formula  space group  system  measured  theory  remark  result
orthorhombic CoTe2(010) surface  Pnnm  thickness t = 9.4 Å  -  DFT-PBE  -  density of states within about 0.2 eV of the Fermi level 0.709 states/eV per atom; spin polarisation near the Fermi level -8.73 %
CuIn2O4  Fd-3m  -  -  DFT-PBE  -  lattice constant a 9.041 Å
K2NaCl3  P-3m1  neutral Na vacancy (V_Na), -1.2% biaxial strain in the (0001) plane (cubic {111}), 24-atom supercell  -  DFT (LDA)  -  net spin moment of the cell 0.994 μB; largest spin moment on one atom 0.149 μB
Ga2TeSe  R3m  -  -  r2SCAN+D3(BJ)-ATM  -  energy of formation -0.52 eV per atom
ordered Cd0.25Mg0.25Zn0.5Se0.5Te0.5  Cmm2  -  -  DFT-PBE  -  volume 29.0 Å³ per atom
Bi2Te3  R-3m  two-dimensional (2D) nanosheet, 2 ML  -  PBE+D3(BJ)  -  cleavage energy 0.46 J/m²
Mg2ZnO3(001) surface  Immm  thickness t = 18.1 Å  -  PW91  -  surface energy 2.22 J/m²
MgNiO2  C2/m  neutral Ni vacancy (V_Ni) (site 2 of 2), vs. pure elements, 24 atoms/cell  -  DFT-PBE  doubtful  defect formation energy 0.82 eV
O3-type NaCrS2  R-3m  -  volume 17.67 Å³/atom (4 K, diffraction)  DFT-r2SCAN  -  volume 17.8 Å³ per atom
FeAl  R-3m  -  FeAl (Pm-3m): volume 12.32 Å³/atom (diffraction)  EAM (force field)  -  volume 13.5 Å³ per atom
La2Ni2In(101) surface  P4/mbm  thickness t = 3.5 Å  -  DFT-PBE  -  mean distance to the nearest neighbour 2.632 Å; distance between the film's outermost nuclei 3.056 Å; shortest distance between two atoms 2.543 Å
CdMnTe2(11-20) surface  P-3m1  thickness t = 6.2 Å  -  revPBE  -  work function 4.63 eV